First-principles data

At the PBE0@PBE level, the (010) surface of MgCd3O4 in Amm2 (13.0 Å film) shows a theoretical band gap of 2.28 eV. At the PBEsol level, a (0001) slab of delta-Al3Ni2 (14.6 Å slab) shows a theoretical band gap of 0.00 eV. According to r2SCAN+rVV10, a (001) surface slab of copper (approximately 14 Å thick) has a theoretical band gap of 0.00 eV. At the HSE06@PBE level, a (001) surface slab of BaLa2HfO6 (with a thickness of about 9 Å, orientation given in the ordered crystal's own axes) shows a theoretical band gap of 4.20 eV. At the PBE level, a (110) slab of tetragonal In2PAs in I-42d, tetragonal (8.4 Å slab) shows a theoretical band gap of 1.09 eV. According to HSE06, monoclinic MgAg2SiTe4 in C2, monoclinic has a theoretical band gap of 1.69 eV. At the HSE06@PBE level, a (010) slab of monoclinic Na2ZnHfO4 in C2/m, monoclinic (7.8 Å slab) shows a theoretical band gap of 3.23 eV. At the LDA level, an ultrathin sheet of rhombohedral WSSe in R3m, rhombohedral (layer count 3) shows a theoretical band gap of 0.52 eV. Experiment gives WSSe (R3m) an optical gap of 1.77 eV (film, 1 layer, 295 K, micro-photoluminescence peak). According to r²SCAN, a (11-20) film of CoPt (about 8 Å thick ({110} on the underlying cubic axes), with Fe for the outermost Co) has a theoretical band gap of 0.00 eV. According to PBEsol0, hexagonal SiGeO4 in P63mc, hexagonal has a theoretical band gap of 6.97 eV. According to PBEsol, an ultrathin sheet of In2TeSe has a theoretical band gap of 1.47 eV. At the PBE level, a (100) slab of D022 titanium trialuminide (5.8 Å slab) shows a theoretical band gap of 0.00 eV. Experiment gives bulk TiAl3 (phase not stated) a band gap of 0 eV (metallic, no gap). According to HSE06@PBE, monoclinic InAlGa3N5 in P2/m, monoclinic has a theoretical band gap of 1.82 eV. At the PBEsol level, a (11-20) slab of trigonal Cd2ZnSTe2 in P3m1, trigonal (8.6 Å slab) shows a theoretical band gap of 1.47 eV. At the PBEsol+D3(BJ) level, 4H-cadmium iodide in P63mc, hexagonal shows a theoretical band gap of 2.15 eV. In the lab, CdI2 (P63mc) shows a band gap of 3.2 eV (an indirect gap, at an unstated temperature, by optical absorption, on a single crystal). At the HSE06 level, an ultrathin sheet of monoclinic NiPS4 in C2/m, monoclinic (layer count 2) shows a theoretical band gap of 0.00 eV. At the HSE03 level, monoclinic Al3GaN4 in Pm, monoclinic shows a theoretical band gap of 4.49 eV. Experiment gives Al0.75Ga0.25N (alloy, wurtzite, P63mc) a band gap of 5.25 eV (film, 300 K, deep-UV photoluminescence). At the HSE06@PBE level, alpha-hafnium nitride bromide shows a theoretical band gap of 3.33 eV. According to PBE0@PBE, a sheet of Bi2Te2Se in R-3m (2 layers) has a theoretical band gap of 1.21 eV. In experiments on Bi2Te2Se (R-3m), the band gap is 0.3 eV (n-type). At the vdW-DF-cx level, a (110) slab of cubic BeNi in Pm-3m, cubic (11.0 Å slab) shows a theoretical band gap of 0.00 eV. According to HSE06, triclinic Ge2SnSiO8 in P1, triclinic has a theoretical band gap of 5.16 eV. According to optB86b-vdW, a (111) slab of cubic HfRh3 in Pm-3m, cubic (6.8 Å slab) has a theoretical band gap of 0.00 eV. In the lab, bulk HfRh3 (Cu3Au type, Pm-3m) shows a band gap of 0 eV (a metal, no gap). At the HSEsol level, monoclinic Be2Zn3SeSTe3 in Pm, monoclinic shows a theoretical band gap of 1.46 eV. At the PBEsol level, a (010) slab of monoclinic Te2GeO6 in P21/c, monoclinic (6.9 Å slab) shows a theoretical band gap of 2.63 eV.